With MACE-MPA-0 (machine-learned potential), we obtain for NaAuSe (Cmme) a Hill shear modulus of 8.22 GPa, a polycrystalline Young's modulus (Hill) of 22.16 GPa, an isotropic Poisson ratio (VRH) of 0.348, a v_L (polycrystal) of 2.394 km/s, a speed of sound (shear waves, polycrystal) of 1.155 km/s and a θ_D from elastic constants of 129.1 K.

Calculations on La2ZnSi (P4/mmm) with PBEsol yield an atomic volume of 24.5 Å³/atom.

With LDA, we obtain for C5H10N2O7P2 (P-1) (P = 2 GPa) a calculated E_g of 4.61 eV.

Calculations on M-type lutetium tantalate (+2% (100) biaxial strain) with HSE06 yield a maximum distance from Ta to its first-shell neighbors of 1.943 Å and a relative change in the (100) interplanar spacing of -1.279 %.

With LDA (VWN), we obtain for Y3Ni2MnAl3 (P-62m) (up-up-down spin configuration) a maximum atom-resolved spin moment of 2.364 μ_B.

With LDA, we obtain for Ni2CuAl4 (R-3m) (remark: doubtful: it includes the strain energy of another functional's geometry) an E_form of -0.29 eV per atom.

Calculations on CsRbBi3 (Fmmm) (at the lattice parameters of CsKBi3) with optB86b-vdW yield a mean density of states in a window of roughly ±0.2 eV centred on E_F of 0.280 states/eV per atom.

With PBEsol, we obtain for Ta2RuPt (Cmmm) (-0.8% uniaxial strain parallel to [001]) a calculated E_g of 0.00 eV.

With HSE06, we obtain for W7Co6 (R-3m) (+2.4% biaxial strain parallel to (10-10), zero out-of-plane strain) a calculated E_g of 0.00 eV.

Calculations on Mo3Se5Te (Cm) with rev-vdW-DF2 yield a reciprocal of the direction-averaged inverse hole effective mass of 1.082 m₀.

With PBEsol, we obtain for CaAl2Po4 (I422) an E_form of -0.49 eV per atom.

With MEAM (force field), we obtain for Mn2Fe9Co (P-6m2) a softest optical mode frequency at q = 0 (negative if unstable) of 28.18 1/cm.

Calculations on MoRu5Si4 (P4/mmm) with PBEsol yield a bulk modulus B_0 of 284 GPa.

With LDA, we obtain for SiP (P-3m1) an atomic volume of 19.2 Å³/atom. In the lab, SiP (Cmc21) shows a volume of 20.64 Å³/atom (293 K, diffraction).

With PBEsol, we obtain for Fe2Co2Pd3 (R3m) (+2.4% biaxial strain parallel to (0001), zero out-of-plane strain) a mean NN distance of 2.495 Å, a minimum first-shell distance around Pd of 2.619 Å and a maximum distance from Pd to its first-shell neighbors of 2.843 Å.

With HSE06, we obtain for BaSrScSbO6 (R3) a conduction-band effective mass of 0.58 m₀.